Simulation summary

Os2K2O9 (P-1, #2) | DFT-HSE06 | calculated minimum direct band gap: 2.70 eV
AuSi7P16O56 (P-1, #2) | DFT-HSE06 | cell volume per atom: 11.8 Å³/atom
CaSr2Li4Si2N6 (C2/m, #12) | PBEsol ΔSCF, scaled to measurement | estimated lowest 4f→5d absorption energy of Ce³⁺: 2.40 eV
HfLu2S5 (P-1, #2) | DFT-HSE06 | calculated band-gap energy: 2.58 eV
Zn15Mg3Ge2F40 (P1, #1) | DFT-HSE06 | cell volume per atom: 12.0 Å³/atom
CoLa2LiO6 (R-3, #148) | DFT-HSE06 | calculated band-gap energy: 1.84 eV
low-temperature phase manganese bismuthide(11-22) surface (P63/mmc, #194) | r2SCAN+rVV10 | surface energy γ: 0.79 J m⁻²
Pb3CdRu4O14 (C2), (11-1) surface | DFT-r2SCAN | surface energy γ: 0.88 J m⁻²
Ba7PoS6 (R-3), neutral S vacancy, S-rich | r2SCAN+rVV10 | defect formation enthalpy ΔH_f: 4.94 eV
Nb2TaK3O9 (P-3, #147) | DFT-HSE06 | formation enthalpy: -2.64 eV/atom
Ni3Zn2O8 (C2/m, #12) | r2SCAN+U | G: 57 GPa | Young's modulus of elasticity: 153 GPa
trivanadium tetrasulfide (P63/m, #176) | DFT-r2SCAN | net magnetic moment μ: 0.00 μB per atom
red copper oxide (I41/amd, #141) | DFT-r2SCAN | compression modulus: 96 GPa [measured: Cu2O (Pn-3m): bulk modulus = 105 GPa]
NaCdZn2GaSe4S (P212121) | DFT-r2SCAN | volumetric mass density: 4.78 g cm⁻³ | E_hull (compound itself excluded from the hull): 48 meV/atom | E_coh: 2.98 eV/atom
Gd8PbO13 (P21/m, #11) | DFT-r2SCAN | formation enthalpy: -3.44 eV/atom
Cs2MgP2S6 (P21/c) | DD-r2SCANH with spin-orbit coupling | offset of the lowest direct gap above the band gap computed with DD-r²SCANH: 0.18 eV